## CdSbSe<sub>3</sub> (C2/m, #12)
optB88-vdW results
ΔE<sub>f</sub>: -0.2 eV per atom

## Ag<sub>2</sub>KPS<sub>4</sub> (I-42m, #121), 4 GPa
PET-MAD-S 1.6 (machine-learned potential) results
average volume per atom: 21 Å3/atom
experiment: Ag2KPS4 (I-42m) at ambient pressure: volume 22.56 Å³/atom (diffraction)

## 14H-SiC, (0001)-plane biaxial strain: -1.2%
GLLB-SC results
CBM effective mass: 0.51 m_0
experiment: unstrained SiC (α, wurtzite, P63mc): electron mass 0.6 m_e

## InGaYN<sub>3</sub> (P3m1, #156)
DFT-PBE results
CBM effective mass: 0.15 m_0

## SnAgLi<sub>2</sub> (Fm-3m, #225)
RPBE results
average volume per atom: 18 Å3/atom
experiment: volume 17.68 Å³/atom (diffraction)

## Ni<sub>6</sub>GeSi (P4/mmm, #123), (001)-plane biaxial strain: -3%
DFT-PBEsol results
strain energy: 21.56 meV/atom
average in-plane stress (tensile positive): -11.73 GPa

## In<sub>4</sub>PAs<sub>2</sub>Sb (Amm2, #38)
PET-OMat-S (machine-learned potential) results
lowest ω<sub>opt</sub>(Γ) (< 0 if imaginary): 31.02 cm⁻¹

## Zr<sub>2</sub>LaKO<sub>6</sub> (Pmm2, #25), 4 GPa
HSE06@PBE results
calculated minimum direct energy gap: 5.399 eV

## BC<sub>2</sub>N (P222<sub>1</sub>, #17)
PW91 results
ΔE<sub>f</sub>: -0.3 eV per atom

## PdCo<sub>5</sub> (P-3m1, #164), -0.8% strain applied along the [1-100] axis
EAM (force field) results
average volume per atom: 12 Å3/atom

## V<sub>3</sub>HfO<sub>8</sub> (Pmm2, #25)
CHGNet 0.3.0 (machine-learned potential) results
average volume per atom: 13 Å3/atom

## NbSe<sub>2</sub>, isolated sheet, biaxially strained in plane by +1.2%
SCAN results
electronic density of states near the Fermi level (within about 0.2 eV): 0.910 states/eV per atom
strain energy: 3.754 meV/atom
mean in-plane 2D stress (positive = tensile): 1.522 N/m

## CSi<sub>2</sub>N<sub>4</sub> (P2<sub>1</sub>/m, #11), +1% strain applied along the [010] axis
MACE-MPA-0 (machine-learned potential) results
strain energy: 1.110 meV/atom
uniaxial tensile stress (negative in compression): 3.867 GPa

## SnSi<sub>7</sub>C<sub>5</sub>Ge<sub>3</sub> (Pm, #6), (010)-plane biaxial strain: -1.5%
DFT-PBEsol results
electronic density of states near the Fermi level (within about 0.4 eV): 0.203 states/eV per atom
strain energy: 5.341 meV/atom
average in-plane stress (tensile positive): -3.670 GPa

## Sn<sub>3</sub>GeO<sub>8</sub> (Cmmm, #65)
MACE-MPA-0+D3(BJ) (machine-learned potential) results
average volume per atom: 12 Å3/atom

## 4H-SnS<sub>2</sub>
PBE+D3(BJ) results
remark: without LO-TO splitting
highest-frequency Γ mode without LO–TO splitting: 352 cm⁻¹
experiment: SnS2 (P-3m1): highest zone-centre phonon 339 cm⁻¹ (single crystal, room-temperature far-infrared reflectivity)

## Na2CO3 (P63/mmc)
HSE06@PBE results
calculated minimum direct energy gap: 4.953 eV

## Si<sub>6</sub>O (P-31c, #163), at the lattice parameters of Ge<sub>6</sub>O
DFT-PBEsol results
⟨d<sub>NN</sub>⟩: 2.412 angstrom
first-shell ⟨d⟩ at the Si site: 2.412 angstrom

## GaS (P-6m2, #187)
r2SCAN+D3(BJ) results
average volume per atom: 21 Å3/atom
experiment: GaS (P63/mmc): volume 21.57 Å³/atom (diffraction)

## AlScY<sub>2</sub>N<sub>4</sub> (P2/m, #10)
PET-OMAD-S (machine-learned potential) results
lowest ω<sub>opt</sub>(Γ) (< 0 if imaginary): -42.16 cm⁻¹

## WNbTaC<sub>3</sub> (P3m1, #156), -1.5% strain applied along the [0001] axis
DFT-PBEsol results
average volume per atom: 11 Å3/atom

## In3Cu5O4 (Cm), at 4.5 GPa
DFT-PBE results
remark: doubtful
electronic density of states near the Fermi level (within about 0.4 eV): 0.185 states/eV per atom

## Ga<sub>3</sub>InSe<sub>2</sub>S<sub>2</sub> (P3m1, #156), +2% strain applied along the [11-20] axis
GW (G0W0 from PBE) results
calculated minimum direct energy gap: 1.449 eV

## Pt2Ni6GeSi7 (Pm), -2% biaxial strain in the (001) plane
DFT-PBEsol results
electronic density of states near the Fermi level (within about 0.4 eV): 0.328 states/eV per atom

## 3R-GaSe
HSE06@PBE results
calculated band gap: 1.7 eV
experiment: band gap 2.1 eV (Photoluminescence)

## bcc Mo
PET-OMAD-S (machine-learned potential) results
average volume per atom: 15 Å3/atom
experiment: volume 15.58 Å³/atom (diffraction)

## PbSb<sub>2</sub>Te<sub>4</sub> (I-4m2, #119)
PW91 results
ΔE<sub>f</sub>: -0.1 eV per atom

## RuCaBaO<sub>4</sub> (I4mm, #107), (001)-plane biaxial strain: -3%
DFT-PBE results
electronic density of states near the Fermi level (within about 0.2 eV): 0.422 states/eV per atom

## Sn<sub>2</sub>Cd<sub>2</sub>SSe<sub>3</sub> (R3m, #160)
DFT (LDA) results
remark: without LO-TO splitting
highest-frequency Γ mode without LO–TO splitting: 207 cm⁻¹

## Na5Cl3Br2 (Immm)
optB88-vdW results
CBM effective mass: 0.36 m_0

## Al3PAs2 (I-4m2), -2.25% uniaxial strain along [100]
RPBE results
strain energy: 4.181 meV/atom
uniaxial tensile stress (negative in compression): -2.594 GPa

## CoTlLa<sub>2</sub>O<sub>6</sub> (P2<sub>1</sub>/c, #14)
PBE+U results
net magnetization: 0.0 μB/atom